First-principles data

HSE12 run on NbV2Mo [P4/mmm], (110) surface, 8.7 Å film finished: calculated band gap = 0.00 eV
r²SCAN+D3(BJ)-ATM run on V5S4 [I4/m], (101)-oriented surface, thickness t = 5.9 Å finished: calculated band gap = 0.00 eV
TASK run on WPt3Ni, (010)-oriented slab, thickness: approx. 14 Å, indexing: ordered cell, substitution: Au for outermost Pt finished: calculated band gap = 0.00 eV
HSE12s run on PdGeSe4 [P2/m], 2D form, 2-layer-thick film finished: calculated band gap = 0.67 eV
r2SCAN run on RuO2 [Pa-3] finished: calculated band gap = 0.00 eV [experiment: RuO2 (phase not stated): band gap 0 eV (metallic, no gap)]
PBEsol run on Zr2VCo3 [R-3m] finished: calculated band gap = 0.00 eV
r²SCAN+D3(BJ)+SOC run on Sn2PtS6 [C2/m], sheet, 1 layer finished: calculated band gap = 1.78 eV
HISS+SOC run on Ir (iridium), (0001)-oriented slab, ≈13 Å thick, Ir → Pd substitution at the outermost Ir sites finished: calculated band gap = 0.00 eV
HSE06 run on Mo4Cr3 [I4/mmm], (100) surface, 6.0 Å film finished: calculated band gap = 0.00 eV
HSE12 run on Hf3N4 (trihafnium tetranitride) [R-3m], (11-20)-oriented surface, thickness t = 5.1 Å finished: calculated band gap = 1.73 eV [experiment: bulk Hf3N4 (cubic (c-Hf3N4), I-43d): band gap 1.8 eV]
PBEsol run on Mg3SnSTe2Se [Cm] finished: calculated band gap = 0.41 eV
HSE06 run on ZrTiSn [P-62m], (10-10)-oriented surface, thickness t = 6.4 Å finished: calculated band gap = 0.00 eV
r²SCAN50 run on BiInS3 [Cm] finished: calculated band gap = 3.46 eV [experiment: BiInS3 (Pnma): band gap 1.3 eV (film, 500 nm, optical absorption)]
HSE06 run on Ta2VMo3 [P4/mmm], (110)-oriented surface, thickness t = 8.9 Å finished: calculated band gap = 0.00 eV
PBE0 run on GaBiS2 [R-3m] finished: calculated band gap = 0.40 eV
HISS run on Zr5In [Cmmm], (010)-oriented surface, thickness t = 13.6 Å finished: calculated band gap = 0.00 eV
HSE12 run on Ca4PbTe5 [I4/mmm], (100)-oriented surface, thickness t = 9.0 Å finished: calculated band gap = 2.12 eV
TM run on LaRhGe [C2/m], (010)-oriented surface, thickness t = 8.8 Å finished: calculated band gap = 0.00 eV
HSE06 run on Ru2Si, (010)-oriented slab, ≈8 Å thick, Ru → W substitution at the outermost Ru sites finished: calculated band gap = 0.00 eV
HSE06 run on Cd3Se2Te [Cc], (010) surface, 11.4 Å film finished: calculated band gap = 1.93 eV
rMS-RPBEl run on ZnAl3 [P4/mmm], (110) surface, 8.0 Å film finished: calculated band gap = 0.00 eV
WC run on In2Ge [Fm-3m] finished: calculated band gap = 0.00 eV
GAM run on WRh8 [I4/mmm], (110) surface, 11.4 Å film finished: calculated band gap = 0.00 eV
HSE06 run on Fe5Si [Cmmm], (010)-oriented surface, thickness t = 5.9 Å finished: calculated band gap = 0.00 eV
PBEsol run on K2NiF4-type Ca2SiO4 [I4/mmm], (001) surface, 5.8 Å film finished: calculated band gap = 3.06 eV
PBEsol run on SrAg2Te2 [P-3m1], (10-11)-oriented surface, thickness t = 10.6 Å finished: calculated band gap = 1.10 eV
HSE12 run on TaMoReSe6 [Cm], 2D form, 3-layer-thick film finished: calculated band gap = 1.43 eV
HISS+SOC run on TlCuZrSe3 [Cmcm], (110) surface, 7.4 Å film finished: calculated band gap = 2.28 eV
HSE06 run on Ni6Zn2Ge [P-62m], (10-10) surface, 5.9 Å film finished: calculated band gap = 0.00 eV
HISS run on WIr3Co2, (110) film, about 8 Å thick (on the ordered crystal's own axes) finished: calculated band gap = 0.00 eV
HISS run on Y4AgAl3, (110)-oriented slab, ≈10 Å thick, Al → In substitution at the outermost Al sites finished: calculated band gap = 0.00 eV
r2SCAN run on Sr2FeTaO6 [P21/c], (010)-oriented surface, thickness t = 11.2 Å (remark: not the ground state) finished: calculated band gap = 1.10 eV [experiment: Sr2FeTaO6 (alloy, Pnma): band gap 2.08 eV (nanostructure, diffuse reflectance)]